DFT results

orthorhombic CaBa₂S₃ [#71] was studied in r²SCAN, where its theoretical smallest direct gap equals 2.673 eV.

the (001) orthorhombic IrCs₂OCl₅ surface [#63] (17.3 Å film) was studied in GGA-PBEsol, where its electron affinity equals 5.30 eV.

orthorhombic antimony oxysulfide (Sb₂OS₂) [#36] was studied in GGA-PBEsol, where its volume equals 20.7 Å³/atom. When Sb2OS2 (P-1) is measured, the volume is 21.36 Å³/atom (diffraction).

A neutral Se vacancy in CuAl2Se4 [P-42m] (28-atom cell, from the pure elements) was studied in MS-PBEl (remark: doubtful: it includes the strain energy of another functional's geometry), where its formation energy equals 1.51 eV.

Neutral Pt_{Cu} in rhombohedral Cu₂Pt₃ [#166] (35-atom cell, Cu-rich) was studied in SCAN+rVV10 (remark: doubtful: it includes the strain energy of another functional's geometry), where its formation energy equals 0.38 eV.

The (001) surface plane of cubic manganese ditelluride (MnTe₂) [#205] (12.6 Å film) was studied in GGA-PBEsol, where its mean distance to the nearest neighbour equals 2.567 Å, its distance between the film's outermost nuclei equals 11.54 Å and its shortest distance between two atoms equals 2.540 Å.

Within r2SCAN+rVV10, Sc_{Mn} in hexagonal Mn₃Ge [#194] (1 in 18) is found to have a substitution energy of -0.62 eV.

trigonal Hf₃C₂N [#164] was studied in HSE06, where its density of states within about 0.4 eV of the Fermi level equals 0.121 states/eV per atom.